{"formula": "tetragonal Mg₂ZnO₃", "sg": "I4/mmm, no. 139", "case": "(001) biaxial strain, ε = +1.6%", "xc": "GLLB-SC", "theoretical smallest direct gap [eV]": 5.288}
{"formula": "orthorhombic InOBr (indium oxybromide)", "sg": "Pmmn, no. 59", "case": "under uniaxial strain of +3% in the [010] direction", "xc": "HSE06@PBE", "theoretical smallest direct gap [eV]": 3.090}
{"formula": "monoclinic CSi₂N₄", "sg": "P2₁/m, no. 11", "case": "+2% strain along the [010] axis, no transverse cell relaxation", "xc": "HSE06@PBE", "theoretical smallest direct gap [eV]": 3.621}
{"formula": "CuGaW2O8", "sg": "P2", "case": "+2.25% shear strain between [001] and [010]", "xc": "GW (G₀W₀@PBE)", "theoretical smallest direct gap [eV]": 0.900}
{"formula": "cubic SrZrO3", "sg": "Pm-3m", "xc": "HSE06 hybrid DFT", "theoretical smallest direct gap [eV]": 5.200}
{"formula": "tetragonal LaLuAl₂O₆", "sg": "I-42m, no. 121", "case": "under uniaxial strain of +3.6% in the [001] direction", "xc": "GGA-PBEsol", "theoretical smallest direct gap [eV]": 3.455}
{"formula": "orthorhombic ordered Zr₀.₈Hf₀.₂O₂", "sg": "Immm, no. 71", "xc": "PBE0+D3(BJ)-ATM", "theoretical smallest direct gap [eV]": 5.886}
{"formula": "WMoSe4", "case": "sheet, +2% biaxial strain in its plane", "xc": "r2SCAN meta-GGA", "theoretical smallest direct gap [eV]": 1.364}
{"formula": "monoclinic ScLuTa₂O₈", "sg": "P2, no. 3", "xc": "GGA-PBE", "theoretical smallest direct gap [eV]": 4.046}
{"formula": "monoclinic NaAgGa₂S₄", "sg": "C2/m, no. 12", "case": "under an applied pressure of 1 GPa", "xc": "GLLB-SC", "theoretical smallest direct gap [eV]": 2.230}
{"formula": "monoclinic SnGeSiS₆", "sg": "Cc, no. 9", "xc": "HSE06@PBE", "theoretical smallest direct gap [eV]": 2.957}
{"formula": "demicheleite-(I) (BiSI)", "sg": "Pnma", "xc": "PBE0@PBE", "theoretical smallest direct gap [eV]": 3.122, "experiment": "smallest direct gap = 1.63 eV (room-temperature photoluminescence peak)"}